DFT results

AlGa₄N₂As₃ (space group R3m), 10 GPa by revTPSS => D(E) averaged from about 0.2 eV below to about 0.2 eV above E_F 0.092 states/eV per atom
Sr₂IrPt₃In₄ intermetallic (space group P4̄m2) by DFT-r2SCAN (remark: doubtful: the k-mesh, or the interpolation on it, may be too coarse) => lattice constant a 4.543 Å, lattice parameter c 11.13 Å, shortest center-to-vertex distance in the Sr coordination polyhedron 3.441 Å, first-shell Sr bond distance (max.) 3.707 Å
Na2Li2MgZnTe4 (space group Cm), +3.6% uniaxial strain along [010] by DFT-r2SCAN => effective mass of electrons 0.20 mₑ
MnAl (space group Pm-3m), +2.4% biaxial strain in the (001) plane by DFT (LDA) => D(E) averaged from about 0.2 eV below to about 0.2 eV above E_F 0.943 states/eV per atom, average Fermi velocity 2.975 10⁵ m/s, spin polarisation of the electronic states near the Fermi level -78.95 %, maximum local spin moment 1.682 μB, strain-induced change in total energy 1.007 meV per atom, average of the two in-plane principal stresses (tension taken as positive) 2.295 GPa [expt.: unstrained MnAl (τ, P4/mmm): ordered moment = 1.94 μB (for Mn)]
YZnSn intermetallic (space group P6₃/mmc), (0001)-plane biaxial strain: -0.5% by AM05 => D(E) averaged from about 0.2 eV below to about 0.2 eV above E_F 0.473 states/eV per atom
C₆H₄Br₂O₂Se (space group Pc), 1 GPa by r²SCAN+D3(BJ) => lattice constant a 3.873 Å, unit-cell parameter b 10.92 Å, lattice parameter c 9.591 Å, theoretical density 2.983 g/cm3, mean distance to the closest neighbouring atom 1.350 Å, shortest center-to-vertex distance in the O coordination polyhedron 1.352 Å [expt.: C6H4Br2O2Se (Pc): a = 4.015, b = 11.236 Å (120 K, X-ray diffraction, on the paper's own axes)]
C₆H₉TlF₃NO (space group P2₁/c) by vdW-DF-C09 => heat of formation -0.54 eV/atom
In₇Pb₅ intermetallic (space group Pmm2) by HISS => D(E) averaged from about 0.4 eV below to about 0.4 eV above E_F 0.397 states/eV per atom
Pt7Ni3 (space group C2/m), spins alternating (010) planes by BEEF-vdW => D(E) averaged from about 0.4 eV below to about 0.4 eV above E_F 1.547 states/eV per atom, maximum local spin moment 0.667 μB
Rh₂Al₂Sn intermetallic (space group P3̄m1), same cell size and shape as Rh₂In₂Sn by vdW-DF3-opt1 => D(E) averaged from about 0.2 eV below to about 0.2 eV above E_F 0.495 states/eV per atom
Ag2HgSiS4 (space group Pmn21), -4.5% biaxial strain in the (001) plane by evGW0@r²SCAN => calculated VBM–CBM gap 1.59 eV
CoPd3 (space group I4/mmm) by DFT-PBEsol => theoretical density 11.47 g/cm3, mean distance to the closest neighbouring atom 2.679 Å, lattice constant a 3.789 Å, lattice parameter c 7.628 Å, average Pd-site bond length (12 nearest neighbors) 2.685 Å
NbNO₅ (space group P4/nmm) by PET-MAD-S 1.6 (machine-learned potential) => volume per atom 10.7 Å3/atom
Al₅Sn₃ intermetallic (space group P4/mmm) by TM => volume per atom 19.8 Å3/atom
C8H9ClN2O3 (space group P-1) by r²SCAN+D3(BJ) => calculated lowest direct band-gap energy E_dir 3.499 eV
ZrRe₃S₄Te₄ (space group R3m) by MACE-MPA-0 (machine-learned potential) => heat of formation -0.57 eV/atom